First-principles data

Formula & Space group & System & experiment & Method & Remark & Result \\
\hline
tetragonal Y₂MnPt₄As₃ & P4̄m2 & - & - & HSE06 hybrid DFT & - & net magnetic moment μ 0.5 μB/atom \\
MgPb4Se4Te & I4mm & - & - & r2SCAN meta-GGA & - & computed minimum direct band gap 0.726 eV \\
MnBeZn2S4 & I-42m & - & - & PET-OMat-S (machine-learned potential) & without LO-TO splitting & maximum zone-center phonon frequency (no LO-TO splitting) 493 cm^-1 \\
Co2AgS4 & Fd-3m & at 2.5 GPa & - & r2SCAN meta-GGA & - & DOS within ~0.4 eV of EF 0.466 states/eV per atom \\
orthorhombic Cu₂Au₃Ge & Cmmm & on the lattice of Cu2Au3Sn & - & DFT-LDA & - & DOS within ~0.2 eV of EF 0.320 states/eV per atom \\
monoclinic K₃GaP₂ & C2/c & - & - & DFT (PBEsol) & - & conduction-band effective mass 0.32 m_e \\
monoclinic Pb₃S₂Te & C2/c & - & - & HSE06 hybrid DFT & - & E_f -0.5 eV per atom \\
triclinic Hf₂PdS₆ & P1̄ & - & - & HSE06+D3 & doubtful & conduction-band effective mass 0.69 m_e \\
orthorhombic La₃Rh₄Ga₄ & Immm & - & - & PET-OMAD-S (machine-learned potential) & doubtful: it relaxed to a cell whose proportions differ from the given one's by over 8% & mean atomic volume 20 Å3/atom \\
monoclinic Ca₂LaYIn₄Si₄ & C2/m & - & - & HSE06 hybrid DFT & - & mean atomic volume 25 Å3/atom \\
RuO4 & C2/c & - & - & vdW-DF & doubtful & harmonic mean of the directional hole effective masses 4.410 m_e \\
tetragonal MgScSi₆ & P4/mmm & on the lattice of MgScGa6 & - & r2SCAN meta-GGA & - & DOS within ~0.2 eV of EF 0.337 states/eV per atom \\
σ-Ta₂Al & - & +1% uniaxial strain along [100] & - & PET-MAD-S 1.6 (machine-learned potential) & - & mean atomic volume 17 Å3/atom \\
tetragonal carbon diselenide (CSe₂) & P4₂/mnm & - & - & r2SCAN+D3(BJ) & doubtful & conduction-band effective mass 1.13 m_e \\
Ca2VO4 & I4/mmm & - & - & DFT (PBEsol) & - & E_f -2.9 eV per atom \\
pyrochlore Lu₂V₂O₇ & - & spins ferromagnetic & - & DFT (PBEsol) & - & mean atomic volume 11 Å3/atom \\
B2 CoGa & Pm-3m & - & volume 11.98 Å³/atom (diffraction) & SCAN & - & mean atomic volume 11 Å3/atom \\
orthorhombic CrTi₂HfN₄ & Cmmm & -1% uniaxial strain along [010] & - & DFT (PBEsol) & - & DOS within ~0.2 eV of EF 0.382 states/eV per atom; spin polarization near EF -21.42 %; maximum site-projected spin moment 1.417 Bohr magnetons; strain energy Es 1.832 meV atom⁻¹; uniaxial tensile stress (negative in compression) -6.139 GPa \\
tetragonal CrCo₂PdN & P4/mmm & - & - & HSE06 hybrid DFT & doubtful: it includes the strain energy of another functional's geometry & E_f -0.2 eV per atom \\
trigonal MoIrCuAl₅ & P3m1 & - & - & r2SCAN meta-GGA & - & volumetric mass density 6.682 g/cm3; mean distance to the closest neighbouring atom 2.530 Å; lattice constant a 4.201 Å; unit-cell parameter c 7.911 Å; average distance from the Mo site to its 14 nearest neighbors 2.823 Å \\
In2S3 & Cm & - & - & r2SCAN meta-GGA & - & conduction-band effective mass 0.28 m_e \\
trigonal Ni₅AgIn₉ & P31m & - & - & r2SCAN meta-GGA & - & lattice constant a 7.670 Å; unit-cell parameter c 5.386 Å; volumetric mass density 8.682 g/cm3; mean distance to the closest neighbouring atom 2.648 Å; shortest In–neighbor distance in the first coordination shell 2.610 Å; d_max from In to its first coordination shell 3.330 Å \\
SrSn2Te3 & Immm & - & - & DFT (PBEsol) & - & lowest ω_opt(Γ) (< 0 if imaginary) 20.56 cm^-1 \\
triclinic C₁₈H₁₂N₄ & P1̄ & at 2 GPa & - & DFT-LDA & - & computed band-gap energy 1.4 eV \\
rhombohedral CrTi₅HfN₇ & R3m & - & - & r2SCAN meta-GGA & - & mean atomic volume 10 Å3/atom \\
triclinic C₇H₈O₂Te & P1̄ & - & - & rVV10 & - & computed band-gap energy 1.9 eV \\
triclinic silica (SiO₂) & P1 & - & SiO2 (P42/mnm): optical gap 8.75 eV (single crystal, 290 K, optical absorption threshold) & evGW0@r2SCAN & - & computed minimum direct band gap 9.633 eV \\
cubic strontium cobalt tungstate (Sr₂CoWO₆) & Fm3̄m & on the lattice of Ba2CoWO6 & - & DFT (PBEsol) & - & net magnetic moment μ 0.3 μB/atom \\
orthorhombic Ba₂HgAs₂ & Cmc2₁ & -2.4% biaxial strain in the (001) plane & - & GW (G₀W₀@r2SCAN) & - & computed minimum direct band gap 0.540 eV \\
tetragonal AuCu₅P & P4/mmm & - & - & PET-OMat-S (machine-learned potential) & - & lowest ω_opt(Γ) (< 0 if imaginary) 83.73 cm^-1 \\
tetragonal Ti₄NiAg & P4/mmm & -1% biaxial strain in the (110) plane & - & r2SCAN meta-GGA & - & DOS within ~0.2 eV of EF 0.637 states/eV per atom; strain energy Es 1.540 meV atom⁻¹; average in-plane stress (tensile positive) -1.682 GPa \\
cubic phosphorus (P) & Pa3̄ & - & P (black phosphorus): band gap 0.3 eV (layered) & HSE12 & - & computed band-gap energy 2.7 eV \\